DFT results

Measurements on RbBr (Fm-3m) find a highest zone-centre phonon of 88 cm⁻¹ (film, far-infrared transmission). SevenNet-l3i5+D3(BJ) (machine-learned potential) gives B2 rubidium bromide (remark: without LO-TO splitting) a maximum zone-center phonon frequency (no LO-TO splitting) of 75 1/cm. r2SCAN predicts that Cs2LaYZn2Te6 in C2/m, No. 12 (-1% [001] uniaxial strain) has a calculated band gap of 1.9 eV. PBE predicts that BaSrZrTiO6 in Pmmm, No. 47 (pressure: 8 GPa) has a directionally averaged hole effective mass (harmonic mean) of 1.252 m₀. In experiments on unstrained AgCl (Fm-3m), the band gap is 3.3 eV (approximate). PBE gives rock salt silver monochloride (under biaxial strain of +3% in the (110) plane) a calculated band gap of 0.7 eV.